Q: What does PBEsol give for rhombohedral InAg2AuSc4 (No. 166)?
A: The ΔE_f is -0.51 eV atom⁻¹.

Q: What does PBE give for HfFe6Ge6-type Sn6Mn6Lu?
A: The largest local spin magnetic moment μ_spin is 2.320 Bohr magnetons.
Experiment gives it an ordered moment of 2.14 μB (for Mn, 2 K, neutron diffraction).

Task: estimate the rigid-ion Morse (force field) result for trigonal ZnMgO2 (No. 156).
Answer: relative total energy (Pna21 phase taken as zero) 1.77 meV per atom

Q: What does OFR2 give for trigonal Au3PdNaC6N6 (No. 149) (under 8 GPa) (remark: doubtful: the average over energy may be far from the value at the Fermi level itself, and can even change the other way)?
A: The density of states within about 0.4 eV of the Fermi energy is 0.336 states/eV per atom.

Q: What does rMS-RPBEl give for orthorhombic Al5Ru2Ti (No. 47)?
A: The ΔE_f is -0.44 eV atom⁻¹.

Q: What does LDA give for tetragonal In2GeF4 (No. 139)?
A: The directionally averaged hole effective mass (harmonic mean) is 1.605 m_0.

Q: What does PBEsol give for monoclinic BaSbO3 (No. 12)?
A: The mean atomic volume is 15.1 A^3/atom.

Task: estimate the r2SCAN result for trigonal SnHfTe4 (No. 164).
Answer: density of states within about 0.4 eV of the Fermi energy 0.272 states/eV per atom

Q: What does PBEsol give for orthorhombic CuMnZr2 (No. 71) ((001)-plane biaxial strain: +3%)?
A: The density of states within about 0.4 eV of the Fermi energy is 0.946 states/eV per atom, the total energy per atom referenced to zero strain is 17.13 meV per atom and the half-trace of the in-plane stress tensor (compression negative) is 5.902 GPa.

Q: What does LDA give for monoclinic C15H7Cl2N4O2 (No. 14) (under 2 GPa)?
A: The directionally averaged hole effective mass (harmonic mean) is 0.862 m_0.

Task: estimate the HSE06 result for triclinic Zn3P2O8 (No. 2) (-2.25% uniaxial deformation along [010]).
Answer: lattice parameter a 4.982 Å, b lattice parameter 5.065 Å, c 6.611 Å, ρ 4.342 g cm⁻³, average nearest-neighbor distance 1.631 Å and shortest bond length from P to its first coordination sphere 1.521 Å
Experiment gives unstrained Zn3P2O8 (monoclinic) a density of 4 g/cm³ (288 K).

Task: estimate the r2SCAN result for monoclinic Rb2GeBr3Cl2I (No. 8) (ordering with Cm symmetry, 60% of pairs unlike).
Answer: strong-absorption onset (α = 10 μm⁻¹) 5.233 eV, reflectivity R(λ = 589 nm) 11.65 %, n(589 nm) 1.964, extinction coefficient k at 589 nm 0.327, n(193 nm) 2.176 and extinction coefficient k at 193 nm 0.588

Q: What does HSE06 give for Mn5Fe (Cm) (+1.6% biaxial strain in the (100) plane, other dimensions held)?
A: The calculated E_gap is 0.00 eV.

Q: What does HSE06+D3 give for monoclinic BF2 (No. 14) (under 0.5 GPa)?
A: The longest B bond length in the first coordination shell is 1.328 Å and the volume strain ε_V is -4.362 %.

Task: estimate the PBEsol result for rhombohedral ZnAg2Sc4Mg (No. 166).
Answer: bulk modulus B 78 GPa

Q: What does PBEsol+DMFT give for Mn3B4 (Immm) (at 4 GPa)?
A: The largest long-lived d-shell local moment in the paramagnetic state is 1.459 Bohr magnetons, the instantaneous d-shell moment (maximum over sites) is 2.328 Bohr magnetons and the quasiparticle mass enhancement is 3.774.